Computed values

| Formula | Space group | System | Functional | Remark | Result | experiment |
|---|---|---|---|---|---|---|
| Y2ScAlN4 | Pmm2 | - | GGA-PBEsol | doubtful: the gap is so narrow that the bands may be inverted | electron effective mass 0.25 electron masses | - |
| In2Al2BP5 | Cm, #8 | -2.4% equibiaxial strain in (010) | HSE | - | lattice constant a 12.32 Å; lattice constant b 3.881 Å; lattice constant c 9.279 Å; density 3.811 g/cm³; mean distance to the nearest neighbour 2.228 Å; shortest distance from B to its first shell of neighbours 1.949 Å | - |
| SrPb2Te3 | P-3m1 | - | PET-OMAD-S (machine-learned potential) | without LO-TO splitting | highest zone-center phonon 133 cm⁻¹ | - |
| cubic GeTiO3 | - | - | rev-vdW-DF2+U | - | calculated smallest direct gap 2.173 eV | - |
| low cristobalite (SiO2) | - | - | r²SCAN | - | hole mass (harmonic mean over directions) 1.865 m_e | - |
| cubic BaSi2 | - | - | optB88-vdW | doubtful: it includes the strain energy of another functional's geometry | formation energy -0.47 eV per atom | BaSi2 (Pnma): formation enthalpy = -140 kJ/mol, or -0.484 eV/atom (powder, Knudsen effusion vapour pressures) |
| NiAgCuAl | Pmmm, #47 | +2% equibiaxial strain in (001) | EAM (force field) | doubtful: it relaxed to a cell whose proportions differ from the given one's by over 8% | energy relative to the unstrained cell 3.525 meV/atom; mean in-plane stress, positive in tension 1.843 GPa | - |
| karrooite (MgTi2O5) | Cmcm | +0.8% biaxial strain in the (010) plane | r²SCAN | - | energy relative to the unstrained cell 1.233 meV/atom; mean in-plane stress, positive in tension 2.437 GPa | - |
| In3S4 | Cmmm, #65 | ε = -3% along [010], all other strain components zero | vdW-DF-cx | - | calculated band gap 0.00 eV | - |
| MnFe3Co3Pt | Pmm2, #25 | +0.8% equibiaxial strain in (010) | BEEF-vdW | - | magnetic moment 2.10 μB per atom | - |
| Au9In3Bi2Sb | R3, #146 | - | SevenNet-l3i5 (machine-learned potential) | - | volume 23.4 Å³ per atom | - |
| KBaAs | F-43m, #216 | in the unit cell of KBaSb | SOGGA | doubtful | hole mass (harmonic mean over directions) 1.293 m_e | - |
| Zr2VCr2N5 | R3m, #160 | - | SevenNet-l3i5 (machine-learned potential) | - | lowest optical phonon at the zone centre (negative if imaginary) 85.57 cm⁻¹ | - |
| CaLaGaSi | Amm2 | - | GGA-PBEsol | - | volume 25.1 Å³ per atom | - |
| K2O | P42/mnm, #136 | - | r²SCAN+rVV10 | doubtful: it includes the strain energy of another functional's geometry | formation energy -1.15 eV per atom | K2O (Fm-3m): formation enthalpy = -361.5 kJ/mol (constant-enthalpy free-energy fit from 298 K) |
| TiAl3-type VPt3 | - | -0.75% equibiaxial strain in (100) | r²SCAN | - | calculated band gap 0.00 eV | - |
| Ru3Ni3Ge2Si2 | Cm, #8 | -1% equibiaxial strain in (010) | r²SCAN | - | density of states within about 0.2 eV of the Fermi level 0.649 states/eV per atom; energy relative to the unstrained cell 1.961 meV/atom; mean in-plane stress, positive in tension -2.308 GPa | - |
| BaPbTiNbO6 | I4/mmm, #139 | pressure: 3 GPa | PET-OMat-S (machine-learned potential) | - | volume 13.3 Å³ per atom | - |
| HfGeN2O | Cc, #9 | -0.5% equibiaxial strain in (001) | PET-MAD-S 1.6+D3(BJ) (machine-learned potential) | - | energy relative to the unstrained cell 0.393 meV/atom; mean in-plane stress, positive in tension -0.739 GPa | - |
| Nb2WMoO8 | Cmmm, #65 | - | r²SCAN+D3(BJ) | - | density of states within about 0.4 eV of the Fermi level 0.284 states/eV per atom; spin polarisation near the Fermi level -35.49 %; largest spin moment on one atom 1.442 μB | - |
| SnPt2SSe5 | P3m1 | -2.4% biaxial strain in the (0001) plane | HSE06+D3 | - | volume 22.1 Å³ per atom | - |
| MnRu2Li | Fm-3m, #225 | - | r²SCAN | not the ground state; doubtful | volume 12.7 Å³ per atom | - |
| TaAlSi | P3112, #151 | - | r²SCAN | - | density of states within about 0.2 eV of the Fermi level 0.389 states/eV per atom | - |
| MgTaIr2 | P4/mmm, #123 | - | vdW-DF | - | volume 16.5 Å³ per atom | - |
| CoAuSn | I4/mmm, #139 | - | MACE-MPA-0 (machine-learned potential) | - | volume 17.6 Å³ per atom | - |
| GeSi5 | P-3m1, #164 | - | GFN1-xTB (tight binding) | - | volume 22.3 Å³ per atom | - |
| C2H8IN | C2/m, #12 | pressure: 4.5 GPa | rVV10 | - | volume 9.0 Å³ per atom | - |
| Zn3Al2S5Se | R3 | +3% biaxial strain in the (0001) plane | PET-OMat-S (machine-learned potential) | - | energy relative to the unstrained cell 11.67 meV/atom; mean in-plane stress, positive in tension 2.652 GPa | - |
| C6H14Cl4CoP2 | P21/c, #14 | - | SCAN+rVV10 | - | magnetic moment 0.11 μB per atom | - |
| MgTaCo2 | Fm-3m, #225 | - | DFT-LDA | - | density of states within about 0.2 eV of the Fermi level 0.946 states/eV per atom; mean Fermi velocity 2.709 10⁵ m/s; largest spin moment on one atom 0.001 μB | - |
| Co2NiCu | P21/m | +3% uniaxial strain along [100] | HSE | doubtful: the run may have ended in a false, metastable or unconverged electronic or spin state | magnetic moment 1.18 μB per atom | - |
| B6As5Sb | Pm, #6 | -3% (100) biaxial strain, out-of-plane dimension fixed | sX-LDA | - | calculated band gap 0.89 eV | - |